First-principles data

| Crystal | Symmetry | System | Method | K$_{0}$ [GPa] | measured |
|---|---|---|---|---|---|
| ordered MgS$_{0.5}$Se$_{0.5}$ | P$\bar{4}$m2 | - | PBE | 50 | - |
| BC2P | P2221 | - | PBE | 251 | - |
| ordered AlAs$_{0.75}$Sb$_{0.25}$ | Pmm2 | - | PET-OMat-S (machine-learned potential) | 62 | - |
| lanthanum yttrium oxide | P3m1 | - | PBEsol | 133 | - |
| WRu | P4/mmm | - | PBEsol | 330 | - |
| ordered HfGe$_{0.5}$Sn$_{0.5}$ | R3m | - | PBE | 88 | - |
| ordered SnS$_{0.5}$Se$_{0.5}$ | P4/mmm | constrained to the Pb$_{2}$SSe lattice | PBEsol | 41 | - |
| C15 ZrZn$_{2}$ | - | - | PET-OMat-S (machine-learned potential) | 101 | - |
| Cd3B2Ge3C2 | P-6m2 | - | PET-OMat-S (machine-learned potential) | 84 | - |
| CuZn$_{5}$O$_{6}$ | P31m | - | MACE-MPA-0 (machine-learned potential) | 126 | - |
| cadmium metastannate | R32 | - | MACE-MPA-0 (machine-learned potential) | 138 | CdSnO3 (phase not stated): bulk modulus = 185 GPa |
| CrZrN$_{2}$ | P4/mmm | - | PET-OMat-S (machine-learned potential) | 202 | - |
| ZrSi$_{4}$C$_{5}$ | I$\bar{4}$ | - | PET-MAD-S 1.6 (machine-learned potential) | 199 | - |
| TiTaCu$_{2}$ | Fm$\bar{3}$m | - | EAM (force field) | 140 | - |
| hexagonal molybdenum disilicide | - | - | PET-OMat-S (machine-learned potential) | 198 | MoSi2 (I4/mmm): bulk modulus = 210 GPa |
| gold | - | - | r2SCAN | 154 | bulk modulus = 173.2 GPa (298 K, isothermal) |
| wurtzite AlAs | P63mc | - | PBEsol | 72 | AlAs (F-43m): bulk modulus = 74 GPa (X-ray diffraction in a diamond anvil cell) |
| 2H-CuAlO2 | P63/mmc | - | PBEsol | 182 | CuAlO2 (R-3m): bulk modulus = 200 GPa (high-pressure X-ray diffraction) |
| ordered In$_{0.5}$Al$_{0.5}$N | P3m1 | - | PET-OMat-S (machine-learned potential) | 148 | - |
| YAg3C | Pm-3m | - | LDA | 130 | - |
| ordered InP$_{0.75}$Sb$_{0.25}$ | R3m | - | r2SCAN | 59 | - |
| scandium nitride | P6$_{3}$/mmc | NiAs-type starting geometry | MACE-MPA-0 (machine-learned potential) | 184 | ScN (Fm-3m): bulk modulus = 221 GPa (powder, synchrotron XRD in a diamond anvil cell to 53.9 GPa) |
| L10 NiFe | P4/mmm | - | LDA | 246 | - |
| ordered Ga$_{0.5}$Al$_{0.5}$P | Pmn2$_{1}$ | - | MACE-MPA-0+D3(BJ) (machine-learned potential) | 92 | - |